DFT results

According to optB88-vdW, Pt4SeS3 (space group I-42m) has a volume per atom of 20.0 Å³ per atom.

According to MS-B86bl, V2Pd (space group P4/nmm) (at 2 GPa) has a volume per atom of 13.7 Å³ per atom.

According to PET-OMat-S+D3(BJ) (machine-learned potential), SiF₄ (tetrafluorosilane) (space group No. 217) (at a pressure of 6 GPa) has a volume per atom of 12.2 Å³ per atom.

According to DFT (r2SCAN), CuZnAs (space group No. 186) ((11-20) biaxial strain, ε = +2.4%) has a volume per atom of 18.2 Å³ per atom.

At the DFT (r2SCAN) level, YSc3Al4Ge4 (space group Cm) shows a volume per atom of 18.5 Å³ per atom.

At the GFN1-xTB (tight binding) level, AlP (space group P42/mnm) shows a volume per atom of 22.5 Å³ per atom.

Experimentally, unstrained AgAlO2 (P63/mmc) has a volume of 11.09 Å³/atom (diffraction). At the OFR2 level, 2H-silver aluminum oxide ((0001) biaxial strain, ε = +1%) shows a volume per atom of 11.1 Å³ per atom.

According to DFT (r2SCAN), Y6BiO12 (space group R-3) (-1.6% uniaxial strain along [0001]) has a volume per atom of 13.8 Å³ per atom.

At the DFT (r2SCAN) level, In₆NP₄As (space group No. 156) (at a pressure of 1 GPa) shows a volume per atom of 24.1 Å³ per atom.

At the DFT (PBEsol) level, VFeBi (space group P63/mmc) shows a volume per atom of 15.4 Å³ per atom.

At the hybrid DFT (HSE06) level, Ag₂InAuSn₂ (space group No. 115) shows a volume per atom of 23.6 Å³ per atom.

At the hybrid DFT (HSE06) level, CsSbTe₂ (space group No. 160) shows a volume per atom of 39.4 Å³ per atom.